Simulation summary

* WTe2 (P-6m2), two-dimensional crystal, N = 2 layers: LDA+SOC calculated VBM–CBM gap 0.77 eV; vs observed: WTe2 (6-layer polytype, Pmn21): band gap 0.03 eV (film, doped, 2 layers, 10 K, ARPES)
* RuRh2Pt6 (C2/m), (001) surface, film thickness 7.8 Å: r2SCAN+SOC work function Φ 4.67 eV
* Li2SnF6 (P42/mnm), neutral H interstitial defect, 36-atom supercell, elemental reference states: r2SCAN ΔE_f 2.17 eV
* In5GaAs2Sb4 (P1), neutral vacancy on the Sb sublattice (site 2 of 4), 36-atom supercell, elemental reference states: r2SCAN+SOC (remark: doubtful: it includes the strain energy of another functional's geometry) ΔE_f 2.36 eV
* Mn3Ga2Al2 (C2/m), (100) surface, film thickness 4.0 Å: r2SCAN specific surface energy 1.48 J/m²
* RhPdBi4 (P4/mmm), (101) surface, film thickness 7.7 Å: HSE06 calculated VBM–CBM gap 0.00 eV
* Sc3ZrSn2 (P-4m2), Nb atom occupying a Zr lattice site, 1 in every 4 substituted: r2SCAN substitutional energy 0.48 eV
* hexagonal HoH3O3: r2SCAN atomic volume 8.5 Å³ per atom; vs observed: volume 8.63 Å³/atom (diffraction)
* TaC (I4/mmm), neutral N interstitial defect, biaxially strained by -1.6% in the (001) plane, supercell of 32 atoms, carbon-rich: r2SCAN+rVV10 (remark: doubtful: it includes the strain energy of another functional's geometry) ΔE_f 4.78 eV
* KN3 (R-3m), (11-20) surface, film thickness 4.1 Å: r2SCAN ionization potential 5.31 eV
* W2RuNi (P4/mmm), Pd atom occupying a Ni lattice site, 1 in every 8 substituted: SOGGA density of states within about 0.4 eV of the Fermi energy 0.594 states/eV per atom
* HfZr2Cr2N5 (C2/m), (001) surface, film thickness 9.8 Å: r2SCAN net spin moment 0.64 μ_B/atom
* Ti4Pd4Zn (I4/mmm), neutral vacancy on the Ti sublattice, supercell size: 27 atoms: r2SCAN density of states within about 0.4 eV of the Fermi energy 0.872 states/eV per atom
* Fe4Pt4Ni (I4/mmm), (100) surface, film thickness 8.1 Å: PBEsol average nearest-neighbor distance ⟨d_NN⟩ 2.540 Å, slab thickness between the outermost nuclei 6.627 Å, shortest interatomic contact 2.431 Å
* KLiO (Cmce), (001) surface, film thickness 6.4 Å: HSE06 CBM depth below vacuum 1.47 eV
* RbCrVCl6, slab cut parallel to the (11-20) plane, thickness of about 9 Å, with substitution of the outermost Cl by I: SOGGA largest on-site spin moment 3.592 μB